Crystal & Symmetry & System & Method & Remark & Highest zone-center phonon [cm-1] & experimental value \\
\hline
Hf$_{2}$GeN$_{4}$ & I$\bar{4}$2d, No. 122 & - & DFT-PBEsol & without LO-TO splitting & 777 & - \\
C$_{2}$H$_{3}$AgClN & P2$_{1}$/m, No. 11 & at 1.5 GPa & HSE06+D3(BJ) & without LO-TO splitting & 3157 & - \\
BaCaBiF & P4/nmm, No. 129 & - & SevenNet-l3i5+D3(BJ) (machine-learned potential) & without LO-TO splitting & 208 & - \\
SrOBr & C2/m, No. 12 & at 6 GPa & r2SCAN+D3(BJ) & without LO-TO splitting & 837 & - \\
InAlAsP & P222$_{1}$, No. 17 & - & DFT (r2SCAN) & without LO-TO splitting & 392 & - \\
Sc3GaPb & Pm-3m & - & DFT-PBEsol & without LO-TO splitting & 353 & - \\
strontium hexafluoroplumbate(IV) & R$\bar{3}$, No. 148 & - & hybrid DFT (HSE06) & without LO-TO splitting & 574 & - \\
Al$_{3}$GaP$_{2}$As$_{2}$ & Amm2, No. 38 & - & r2SCAN+D3(BJ) & without LO-TO splitting & 430 & - \\
Mg$_{3}$AlGaO$_{6}$ & R3m, No. 160 & - & DFT (r2SCAN) & without LO-TO splitting & 723 & - \\
Y3Rh2Ag & P4/mmm & +0.75% biaxial strain in the (001) plane & DFT-PBEsol & without LO-TO splitting & 195 & - \\
MgTiZn & P4/nmm, No. 129 & - & DFT-PBEsol & without LO-TO splitting & 270 & - \\
AlGaSb$_{2}$O$_{8}$ & P2, No. 3 & +1% biaxial strain in the (001) plane, other dimensions held & DFT-PBEsol & without LO-TO splitting & 738 & - \\
SbNTe & P2$_{1}$/c, No. 14 & - & PET-OMat-S+D3(BJ) (machine-learned potential) & doubtful: it relaxed to a cell whose proportions differ from the given one's by over 8%; without LO-TO splitting & 2394 & - \\
In$_{2}$B$_{3}$AsBi$_{4}$ & R3m, No. 160 & - & MACE-MPA-0 (machine-learned potential) & without LO-TO splitting & 491 & - \\
Hf$_{2}$SSe$_{2}$Te & P3m1, No. 156 & - & r2SCAN+D3(BJ) & without LO-TO splitting & 296 & - \\
ordered CdSe$_{0.6}$Te$_{0.4}$ & Imm2, No. 44 & - & hybrid DFT (HSE06) & without LO-TO splitting & 188 & - \\
ordered In$_{0.8}$Ga$_{0.2}$Sb & Imm2, No. 44 & -2.4% biaxial strain in the (001) plane & DFT (r2SCAN) & without LO-TO splitting & 211 & - \\
RbCsMgBrCl3 & I4mm & - & hybrid DFT (HSE06) & without LO-TO splitting & 254 & - \\
alpha-As2Te3 & C2/m & - & r2SCAN+D3(BJ) & without LO-TO splitting & 204 & highest zone-centre phonon = 200 cm⁻¹ (alpha, monoclinic, powder, 300 K, Raman spectroscopy) \\
HfSnS$_{3}$Se & Pm, No. 6 & on the lattice of TiSnS3Se & rVV10 & without LO-TO splitting & 323 & - \\
L12 TiCo$_{3}$ & Pm$\bar{3}$m, No. 221 & +1.5% biaxial strain in the (001) plane, other dimensions held & DFT-PBEsol & without LO-TO splitting & 282 & - \\
MgHg$_{4}$S$_{3}$Te$_{2}$ & I$\bar{4}$m2, No. 119 & - & DFT-PBEsol & without LO-TO splitting & 287 & - \\
YNbN$_{2}$ & P6$_{3}$/mmc, No. 194 & - & DFT-PBEsol & without LO-TO splitting & 664 & - \\
3R-Lu$_{2}$CCl$_{2}$ & - & - & r2SCAN+D3(BJ) & without LO-TO splitting & 562 & - \\